{"formula": "Al3Ni3RuTi", "sg": "#38", "case": "[100] axis strained uniaxially by +0.8%", "xc": "PBEsol", "V/N [A^3/atom]": 13}
{"formula": "Nb8Ru", "sg": "I4/mmm", "case": "-0.5% uniaxial strain along [100]", "xc": "PET-MAD-S 1.6 (machine-learned potential)", "V/N [A^3/atom]": 18}
{"formula": "C2In4SSn", "sg": "#187", "xc": "PET-MAD-S 1.6 (machine-learned potential)", "V/N [A^3/atom]": 18}
{"formula": "AgCu3", "sg": "C2/m", "xc": "EAM (force field)", "V/N [A^3/atom]": 13}
{"formula": "AsAuSr", "sg": "#187", "case": "at 1 GPa", "xc": "r2SCAN", "V/N [A^3/atom]": 24}
{"formula": "C2KO2Rb", "sg": "#63", "case": "[010] axis strained uniaxially by -3%", "xc": "PBEsol", "V/N [A^3/atom]": 17}
{"formula": "CdFe2Mn", "sg": "#123", "xc": "LDA", "remark": "doubtful", "V/N [A^3/atom]": 12}
{"formula": "FeNiPtSi3", "sg": "#25", "xc": "PBEsol", "V/N [A^3/atom]": 13}
{"formula": "AgCu", "sg": "P4/mmm", "xc": "PBEsol", "V/N [A^3/atom]": 14}
{"formula": "CoIrZr2", "sg": "#166", "xc": "HSE06", "V/N [A^3/atom]": 17}
{"formula": "chalcopyrite As2CdGe", "sg": "#122", "case": "at 0.5 GPa", "xc": "PBEsol", "V/N [A^3/atom]": 25}
{"formula": "B4CrCuNb4", "sg": "#83", "xc": "OFR2", "V/N [A^3/atom]": 11}
{"formula": "GeS4Se6Sn4", "sg": "#156", "xc": "r2SCAN+D3(BJ)", "V/N [A^3/atom]": 24}
{"formula": "Ba2LaO6Ru", "sg": "#148", "case": "[1-100] axis strained uniaxially by -1.6%", "xc": "SevenNet-l3i5 (machine-learned potential)", "V/N [A^3/atom]": 16, "experiment": "unstrained Ba2LaO6Ru (P-1): volume = 15.59 Å³/atom (diffraction)"}
{"formula": "Co4PtRh3", "sg": "#160", "case": "at 2.5 GPa", "xc": "MACE-MPA-0 (machine-learned potential)", "V/N [A^3/atom]": 13}
{"formula": "Ti5Tl3", "sg": "#65", "xc": "PBEsol", "V/N [A^3/atom]": 18}
{"formula": "Mg3WPd12", "sg": "P4/mmm", "case": "at 3 GPa", "xc": "MACE-MPA-0 (machine-learned potential)", "V/N [A^3/atom]": 15}
{"formula": "Heusler InNi2U", "xc": "r2SCAN", "V/N [A^3/atom]": 17}
{"formula": "PbAg2GeO4", "sg": "I222", "xc": "mBEEF", "V/N [A^3/atom]": 15}
{"formula": "CdTiN2", "sg": "Pna21", "xc": "PBEsol", "V/N [A^3/atom]": 14}
{"formula": "LaAuSbBi", "sg": "Pmm2", "xc": "r2SCAN", "V/N [A^3/atom]": 27}
{"formula": "B4CoCr4Ni", "sg": "#47", "case": "+2% equibiaxial strain in (100)", "xc": "r2SCAN", "V/N [A^3/atom]": 9}
{"formula": "CaIr5", "sg": "#191", "xc": "BEEF-vdW", "V/N [A^3/atom]": 18}
{"formula": "Al3Au3ScZr2", "sg": "#38", "case": "-1% equibiaxial strain in (001)", "xc": "MACE-MPA-0 (machine-learned potential)", "V/N [A^3/atom]": 19}
{"formula": "HfTe", "sg": "#194", "xc": "OFR2", "V/N [A^3/atom]": 23}
{"formula": "In5Ni", "sg": "#140", "case": "+1.5% equibiaxial strain in (001)", "xc": "PET-OMat-S (machine-learned potential)", "V/N [A^3/atom]": 23}
{"formula": "BrCr2ITe2", "sg": "#25", "case": "ferromagnetic configuration", "xc": "r2SCAN+rVV10", "V/N [A^3/atom]": 28}
{"formula": "Sr4Ca2SnGeSe8", "sg": "C2/m", "xc": "PET-OMat-S (machine-learned potential)", "V/N [A^3/atom]": 29}
{"formula": "PtW3", "sg": "#223", "case": "+2% equibiaxial strain in (001)", "xc": "PBEsol", "V/N [A^3/atom]": 16}
{"formula": "C10H2I2O2S2", "sg": "#14", "case": "at 3 GPa", "xc": "r2SCAN+D3(BJ)", "V/N [A^3/atom]": 14, "experiment": "C10H2I2O2S2 (P21/c) at ambient pressure: volume = 16.37 Å³/atom (93 K, diffraction)"}
{"formula": "BeNaAgSiSe4", "sg": "C2", "xc": "PET-OMat-S (machine-learned potential)", "V/N [A^3/atom]": 24}
{"formula": "NiPS3", "sg": "#12", "case": "[100] axis strained uniaxially by +1%", "xc": "r2SCAN+rVV10", "V/N [A^3/atom]": 19}